{"compound": "cubic Cs2NaVCl6", "space_group": "Fm-3m", "method": "r2SCAN+rVV10", "ΔH_f [eV/atom]": -2.13}
{"compound": "TlCu2GaTe4", "space_group": "I-4", "method": "r2SCAN", "ΔH_f [eV/atom]": -0.25}
{"compound": "monoclinic RuPS", "space_group": "P2_1/c", "method": "r2SCAN+rVV10", "ΔH_f [eV/atom]": -0.71}
{"compound": "hexagonal SiP2O7", "space_group": "P6_3/m", "method": "r2SCAN", "ΔH_f [eV/atom]": -2.50}
{"compound": "Li3BO3", "space_group": "R3m", "method": "PBE", "ΔH_f [eV/atom]": -2.23}
{"compound": "tetragonal Zr3Bi", "space_group": "I-4", "method": "PBE", "ΔH_f [eV/atom]": -0.26}
{"compound": "hexagonal Ti3Cr3Si2B", "space_group": "P-62m", "method": "r2SCAN", "ΔH_f [eV/atom]": -0.56}
{"compound": "Sc2CICl", "space_group": "P3m1", "method": "r2SCAN+rVV10", "ΔH_f [eV/atom]": -1.47}
{"compound": "monoclinic VO(AsO4)", "space_group": "Cc", "method": "r2SCAN", "ΔH_f [eV/atom]": -1.85}
{"compound": "rhombohedral ordered CoIn0.2Ga0.8", "space_group": "R-3m", "method": "r2SCAN", "ΔH_f [eV/atom]": -0.07}
{"compound": "cubic Tl2AgScI6", "space_group": "Fm-3m", "method": "r2SCAN", "ΔH_f [eV/atom]": -0.86}
{"compound": "Nd3GaO6", "space_group": "Cmc21", "method": "HSE06", "ΔH_f [eV/atom]": -3.14}
{"compound": "AgAlO2", "space_group": "Pna21", "method": "r2SCAN", "ΔH_f [eV/atom]": -2.10}
{"compound": "orthorhombic KBa3Nd2Zn12", "space_group": "Imm2", "method": "r2SCAN", "ΔH_f [eV/atom]": -0.23}
{"compound": "monoclinic MoP2O7", "space_group": "P2_1", "method": "r2SCAN+U", "ΔH_f [eV/atom]": -2.35}
{"compound": "orthorhombic Sc8Zr2Al3Si7", "space_group": "Amm2", "method": "PBE", "ΔH_f [eV/atom]": -0.72}
{"compound": "Ra2ZrO4", "space_group": "I4/mmm", "method": "HSE06", "ΔH_f [eV/atom]": -3.07}
{"compound": "cubic Mg2HfO4", "space_group": "Fd-3m", "method": "r2SCAN", "ΔH_f [eV/atom]": -3.25}
{"compound": "LuBe2", "space_group": "Fd-3m", "method": "r2SCAN", "ΔH_f [eV/atom]": 0.00}
{"compound": "Cu2MnSn", "space_group": "Fm-3m", "method": "r2SCAN", "ΔH_f [eV/atom]": 0.01}
{"compound": "rhombohedral MgTcO3", "space_group": "R-3", "method": "r2SCAN", "ΔH_f [eV/atom]": -2.18}
{"compound": "orthorhombic Cs2O3(ClO4)", "space_group": "Imm2", "method": "r2SCAN", "ΔH_f [eV/atom]": -0.71}
{"compound": "monoclinic TeO2", "space_group": "P2_1/c", "method": "r2SCAN+rVV10", "ΔH_f [eV/atom]": -1.11, "measured": "TeO2 (P41212): formation enthalpy = -322.7 kJ/mol"}
{"compound": "cubic Ba4Au3Tl", "space_group": "Im-3m", "method": "PBE", "ΔH_f [eV/atom]": -0.61}
{"compound": "monoclinic Cs7Fe2Cl11", "space_group": "C2/m", "method": "r2SCAN+U+rVV10", "ΔH_f [eV/atom]": -1.96}
{"compound": "Na2MnNiP2", "space_group": "P4/nmm", "method": "r2SCAN", "ΔH_f [eV/atom]": -0.61}
{"compound": "CaZn2P2", "space_group": "P-3m1", "method": "r2SCAN", "ΔH_f [eV/atom]": -0.85}
{"compound": "tetragonal GdFeSi", "space_group": "P4/nmm", "method": "PBE", "ΔH_f [eV/atom]": -0.62}
{"compound": "MnCrBr4", "space_group": "Fdd2", "method": "r2SCAN+U+rVV10", "ΔH_f [eV/atom]": -1.07}
{"compound": "orthorhombic SiH2Br2", "space_group": "Fdd2", "method": "r2SCAN+rVV10", "ΔH_f [eV/atom]": -0.46}
{"compound": "tetragonal Np2Pt2In", "space_group": "P4/mbm", "method": "r2SCAN", "ΔH_f [eV/atom]": -0.93}
{"compound": "tetragonal CaWO4", "space_group": "I4_1/a", "method": "r2SCAN", "ΔH_f [eV/atom]": -2.88, "measured": "formation enthalpy = -387 kcal/mol, or -2.8 eV/atom (298 K)"}